## Ba1 Bi2 Li4 (R-3m)
DFT (r2SCAN) results
volume: 26.2 Å³/atom

## LiNbO2 (P63/mmc), Na substituting for Li, 25% Na
hybrid DFT (HSE06) results
theoretical largest gap near EF: 2.656 eV
theoretical gap between the highest occupied and lowest unoccupied levels: 2.362 eV

## Li2HfCl6 (R-3)
HSE06+D3 results
a-axis length: 6.316 Å
c-axis length: 18.00 Å
crystal density: 3.246 g cm⁻³
mean distance to the closest neighbouring atom: 2.469 Å
average interlayer spacing: 5.999 Å

## Cu3 Mg2 Pd3 (Pmmm), neutral magnesium on the copper site (next to 4 Cu, 4 Mg and 4 Pd), 32-atom cell, chemical potentials of the pure elements
DFT (r2SCAN) results
ΔEf: -0.23 eV

## ordered Sr0.75Ca0.25F2 (I4/mmm), neutral fluorine interstitial, 48-atom cell, chemical potentials of the pure elements
DFT (PBEsol) results
ΔEf: 0.65 eV

## ThCr2Si2-type LaCo2P2
DFT-LDA results
remark: doubtful: the smearing may have much effect on the result
largest single-site spin moment (m_max): 0.000 μB
experiment: ordered moment = 0.46 μB (single crystal, for Co, 2 K, spontaneous magnetisation per Co)

## InAuZrTe3, (010) film, about 8 Å thick (on the ordered crystal's own axes)
DFT-LDA results
density of states N(E) averaged over approximately EF ± 0.2 eV: 0.127 states/eV per atom

## B2 Ga1 Mn5 (I4/mcm)
DFT (r2SCAN) results
a-axis length: 5.643 Å
c-axis length: 10.88 Å
crystal density: 7.016 g cm⁻³
mean distance to the closest neighbouring atom: 2.155 Å
mean Ga–neighbor distance (10 nearest neighbors): 2.516 Å

## MgFe6P4 (P-6m2), As substituting for P (6-fold site), 1 in 12
hybrid DFT (HSE06) results
remark: doubtful: it includes the strain energy of another functional's geometry
energy of substitution: 1.05 eV

## chalcopyrite-type BeSiP2
hybrid DFT (HSE06) results
isotropic shear modulus μ (Hill approximation): 76.88 GPa
Hill Young's modulus EH: 184.1 GPa
C11: 177.8 GPa
C12: 60.96 GPa
C13: 63.35 GPa
C33: 182.5 GPa

## Cr1 Ru5 (Cm), (010) face, 8.0-Å-thick slab
DFT (r2SCAN) results
surface formation energy: 3.37 J m⁻²

## Y6AgAuZn4 (I4/mmm)
PET-MAD-S 1.6 (machine-learned potential) results
polycrystalline shear wave velocity: 2.210 km s⁻¹
ΘD (elastic): 258.6 K

## Zr4Se2TeS5 (Cm)
rVV10 results
formation energy from the elements: -1.49 eV atom⁻¹

## La6 N1 O5 (C2/m), (010) face, 10.9-Å-thick slab
DFT (PBEsol) results
electron work function: 2.55 eV

## chromium diboride (P6_3/mmc), neutral boron interstitial, supercell of 48 atoms, under chromium-rich conditions
MACE-MPA-0 (machine-learned potential) results
ΔEf: 1.54 eV

## Ir1 Sn1 Y1 (Pnma)
DFT (PBEsol) results
volume: 20.7 Å³/atom

## Co3 Fe2 Ga1 (C2/m)
DFT (PBEsol) results
density of states N(E) averaged over approximately EF ± 0.4 eV: 0.845 states/eV per atom
spin polarisation of the electronic states near the Fermi level: -48.78 %
largest single-site spin moment (m_max): 2.544 μB

## Ca1 Ga1 I3 (C2/m), neutral vacancy on the calcium sublattice, 30 atoms/cell
DFT (PBEsol) results
theoretical gap between the highest occupied and lowest unoccupied levels: 1.036 eV

## dithallium tritelluride (C2/c), (010) face, 12.9-Å-thick slab
hybrid DFT (HSE06) results
ionization potential (IP): 5.00 eV

## La1 Pd9 Y2 (P4/mmm), neutral palladium interstitial, 24-atom cell, chemical potentials of the pure elements
r2SCAN+D3(BJ) results
ΔEf: 1.77 eV

## LaSc2Rh9 (C2/m), (100) surface, 12.6 Å film
DFT (PBEsol) results
electron work function: 4.46 eV

## Fe5 Ga1 (C2/m), (100) face, 13.8-Å-thick slab
DFT (r2SCAN) results
electron work function: 3.95 eV

## BaTa5O8 (P4/m)
optB86b-vdW results
density of states N(E) averaged over approximately EF ± 0.4 eV: 0.163 states/eV per atom

## Al2Si2P3Br3 (P31m), sheet, 4 layers
DFT (r2SCAN) results
theoretical Eg: 2.04 eV

## RhTeBr (P21/m), sheet, 2 layers
r2SCAN+rVV10 results
theoretical Eg: 0.57 eV

## orthorhombic copper germanate, zinc-for-germanium substitution, site fraction 1/8
PBEsol+DMFT results
remark: not the ground state
highest long-lived on-site d-electron moment in the paramagnetic (PM) phase: 0.958 μB
largest instantaneous d-shell magnetic moment: 0.996 μB

## Cu2 Hg1 S4 Sb1 (Fmm2)
DFT (r2SCAN) results
density of states N(E) averaged over approximately EF ± 0.4 eV: 0.309 states/eV per atom

## Al8 Cu3 Ru1 (Pm-3m), cadmium-for-aluminum substitution, site fraction 1/32
DFT (r2SCAN) results
density of states N(E) averaged over approximately EF ± 0.4 eV: 0.365 states/eV per atom

## Hf1 Pt1 S6 Sn1 (P3m1), germanium-for-tin substitution, site fraction 1/4
HSE06+D3 results
theoretical largest gap near EF: 1.457 eV
theoretical gap between the highest occupied and lowest unoccupied levels: 1.457 eV

## Li2O (Fm-3m), (311) surface, 5.5 Å film
rigid-ion Morse (force field) results
surface formation energy: 1.42 J m⁻²

## RaF2 (Fm-3m), (110) surface, 11.2 Å film
DFT (r2SCAN) results
electron affinity χ: 0.52 eV

## Co4 In1 Mn1 (F-43m), neutral cobalt on the manganese site, 24-atom cell, chemical potentials of the pure elements
SevenNet-0 (machine-learned potential) results
ΔEf: 0.57 eV